Calculated properties

r2SCAN run on Au1 Nb3 Ta2 [Cmmm] finished: elastic Debye temperature = 278.6 K
HSE12 run on hydrogen chloride [Fm-3m], at 1.5 GPa finished: theoretical band gap = 0.00 eV
SevenNet-0 (machine-learned potential) run on Ag5 Al4 Mg1 [P4/mmm], on the lattice of MgPd5Al4 finished: elastic constant C11 = 152.3 GPa, elastic constant C12 = 149.4 GPa, elastic constant C13 = 155.1 GPa, elastic constant C33 = 144.3 GPa, elastic constant C44 = 33.61 GPa
r2SCAN run on Au4 Sc1 Sn1 [F-43m], on the lattice of ScCu4Sn finished: density of states within about 0.2 eV of the Fermi level = 0.603 states/eV per atom
rev-vdW-DF2 run on Hf2 Se6 Sn1 [C2/m], +1.8% shear strain between [010] and [100] finished: theoretical band gap = 0.20 eV
optB86b-vdW run on Ag4 Cd1 Sc5 [P4/mmm] finished: theoretical band gap = 0.00 eV
PBEsol run on Na3AlF6 [I4/mmm], at 5 GPa finished: volume = 13.1 Å³/atom [expt.: Na3AlF6 (P21/c) at ambient pressure: volume = 11.72 Å³/atom (diffraction)]
r2SCAN+SOC run on In2 Ru8 Sc5 Zr1 [P2/m] finished: density of states within about 0.4 eV of the Fermi level = 0.749 states/eV per atom
r2SCAN run on MgLa2ZrO6 [R-3] finished: electron effective mass = 2.08 m_e
GW (G0W0@HSE06) run on alpha-antimony(III) telluride, +1.2% shear strain between [11-20] and [1-100] finished: theoretical smallest direct gap = 0.368 eV
r2SCAN run on KFeO3 [Pm-3m], on the lattice of KOsO3 finished: magnetic moment = 0.89 μB/atom
PET-OMat-S (machine-learned potential) run on Ag2 Al1 Cu4 [R3m] (remark: without LO-TO splitting) finished: highest zone-center phonon = 291 cm-1
PBEsol run on Na1 O3 Ru1 [R-3m] finished: volume = 12.7 Å³/atom
PBEsol run on MgMnSe2 [P4/mmm] (remark: not the ground state) finished: volume = 19.4 Å³/atom
PBEsol run on copper(II) selenide [I4/m] finished: theoretical band gap = 0.00 eV
GFN1-xTB (tight binding) run on Rh7 Zn1 [Fm-3m] finished: volume = 14.1 Å³/atom